| Compound | Space group | Method | Volume [Å³ per atom] | measured |
|---|---|---|---|---|
| Zr15GeO32 | P1 | r2SCAN0 | 11.0 | - |
| UTiNb<sub>2</sub>O<sub>10</sub> | #70 | r2SCAN+rVV10 | 13.4 | volume 13.14 Å³/atom (diffraction) |
| CsNbN<sub>2</sub> | #227 | r2SCAN | 22.0 | - |
| Ti2ZnIn | P4/mmm | r2SCAN | 17.4 | - |